## TiCoBi (F-43m)
PET-OMat-S+D3(BJ) (machine-learned potential) results
Hill shear modulus: 65.67 GPa
Hill Young's modulus E_H: 169.6 GPa
elastic constant C11: 252.9 GPa
elastic constant C12: 76.78 GPa
elastic constant C44: 53.88 GPa
Poisson's ratio (Voigt–Reuss–Hill average): 0.291

## breithauptite (NiSb) (P63/mmc)
GGA-PBEsol results
a-axis length: 3.914 Å
c-axis lattice parameter: 5.075 Å
density ρ: 8.900 g/cm³
mean NN distance: 2.565 Å
measured: a = 3.948, c = 5.15 Å (NiAs type), density 8.23 g/cm³ (breithauptite, specific gravity)

## CsCl-type MgPd, (001)-plane biaxial strain: +1%
MS2 results
remark: doubtful
mean Fermi velocity ⟨v_F⟩: 6.707 10⁵ m/s
total energy per atom referenced to zero strain: -4.922 meV/atom

## NaI (Fm-3m), at 1.5 GPa
HSE06@PBE results
theoretical lowest direct band-gap energy E_dir: 4.900 eV
measured: NaI (Fm-3m) at ambient pressure: band gap 5.8 eV

## B2 MgAg (Pm-3m)
PET-OMat-S (machine-learned potential) results
longitudinal sound velocity v_l (polycrystalline): 4.105 km/s
aggregate shear-wave velocity V_S: 2.182 km/s
Debye temperature from elastic constants: 274.3 K

## LiMgPdSn (F-43m)
GGA-PBE results
V/N: 17.3 Å³ per atom
measured: volume 16.54 Å³/atom (diffraction)

## A-type lanthanum(III) oxide, under an applied pressure of 4 GPa
vdW-DF-cx results
theoretical energy band gap: 3.80 eV
measured: La2O3 (P-3m1) at ambient pressure: band gap 6.0 eV (indirect, approximate)

## zinc-blende cadmium(II) sulfide (F-43m), under an applied pressure of 0.5 GPa
GGA-PBEsol results
remark: without LO-TO splitting
ω_max(Γ): 238 cm⁻¹
measured: CdS (F-43m): highest zone-centre phonon 246 cm⁻¹ (film, 4.1 nm, 100 K, in situ resonant Raman)

## ZrIr3 (Pm-3m), with the lattice vectors of TiIr3
GGA-PBEsol results
mean NN distance: 2.711 Å
⟨d_NN⟩ (Zr site, 12-fold coordination): 2.711 Å

## wurtzite ZnTe (P63mc), -1.2% biaxial strain in the (0001) plane
GGA-PBEsol results
remark: doubtful
κ_L,c(300 K): 17.79 W m⁻¹ K⁻¹
measured: unstrained ZnTe (cubic, F-43m): thermal conductivity 0.18 W/(cm K) (300 K)

## rutile tin(IV) oxide
HSE06@PBE results
theoretical energy band gap: 2.72 eV
measured: band gap 3.7 eV (rutile, 0 K)

## K2PdC2 (P-3m1), ε_[0001] = +1%, uniaxial
PET-OMAD-S (machine-learned potential) results
average κ_L at 300 K: 5.710 W m⁻¹ K⁻¹
basal-plane (⊥ c) lattice thermal conductivity at T = 300 K: 1.835 W m⁻¹ K⁻¹
κ_L,c(300 K): 13.46 W m⁻¹ K⁻¹
direction-averaged lattice contribution to the thermal conductivity at 300 K with every element isotopically pure: 5.898 W m⁻¹ K⁻¹

## indium monophosphide
GGA-PBEsol results
hole effective mass (harmonic mean over directions): 0.110 m0
measured: hole mass 0.64 m_e (weighted average)

## NbMo3N4 (P-6m2)
MACE-MPA-0 (machine-learned potential) results
Hill shear modulus: 194.6 GPa
Hill Young's modulus E_H: 501.2 GPa
elastic constant C11: 622.9 GPa
elastic constant C12: 255.2 GPa
elastic constant C13: 244.0 GPa
elastic constant C33: 837.4 GPa

## ordered In0.5Sc0.5N (P-4m2)
LDA results
bulk modulus: 151 GPa

## B19 TiPt (Pmma), with the lattice vectors of MoPt
LDA results
density of states within about 0.2 eV of the Fermi energy: 1.021 states/eV per atom
mean Fermi velocity ⟨v_F⟩: 3.306 10⁵ m/s